First-principles data

Crystal & Symmetry & Case & Functional & Remark & Highest zone-center phonon frequency [cm-1] & experiment \\
\hline
FeTe & - & atomically thin sheet & PBE & without LO-TO splitting & 275 & - \\
WC-type MoN & P-6m2 & -2% uniaxial strain along [1-100] & r2SCAN & without LO-TO splitting & 508 & - \\
Mg2HgSeTe2 & I-4m2 & - & PBEsol & without LO-TO splitting & 272 & - \\
tetragonal Te₃MoO₁₂ & P4/m, no. 83 & - & PET-MAD-S 1.6 (machine-learned potential) & without LO-TO splitting & 954 & - \\
GaSbSe₃ & - & atomically thin sheet & PBEsol & without LO-TO splitting & 233 & - \\
monoclinic Cu₄Ni₃ & C2/m, no. 12 & - & PET-OMat-S (machine-learned potential) & without LO-TO splitting & 276 & - \\
trigonal WTa₂Si₃C₆ & P3m1, no. 156 & - & PET-OMAD-S (machine-learned potential) & without LO-TO splitting & 811 & - \\
tetragonal MgNaSb & P4/nmm, no. 129 & -2.4% biaxial strain in the (001) plane & PBE & without LO-TO splitting & 284 & - \\
tetragonal NbScSr₂O₆ & P4/mmm, no. 123 & - & MACE-MPA-0 (machine-learned potential) & without LO-TO splitting & 759 & - \\
hexagonal Na₆SbBi & P-6m2, no. 187 & +1% uniaxial strain along [0001] & LDA & without LO-TO splitting & 198 & - \\
monoclinic Zn₂CdMgO₄ & Pm, no. 6 & - & MACE-MPA-0 (machine-learned potential) & without LO-TO splitting & 633 & - \\
anatase TiO₂ & - & -2% uniaxial strain along [110] & GFN1-xTB (tight binding) & without LO-TO splitting & 569 & unstrained TiO2 (anatase, I41/amd): highest zone-centre phonon = 639 cm⁻¹ (powder, Raman) \\
trigonal TiZrRuN₃ & P3m1, no. 156 & - & SevenNet-0 (machine-learned potential) & without LO-TO splitting & 543 & - \\
rhombohedral MgGeN₂ & R-3m, no. 166 & - & PET-OMat-S+D3(BJ) (machine-learned potential) & without LO-TO splitting & 692 & - \\
rhombohedral SnMgN₂ & R3m, no. 160 & +3% uniaxial strain along [0001] & PBE & without LO-TO splitting & 632 & - \\
trigonal NbGaRb₄F₁₂ & P-3m1, no. 164 & - & PBEsol & without LO-TO splitting & 656 & - \\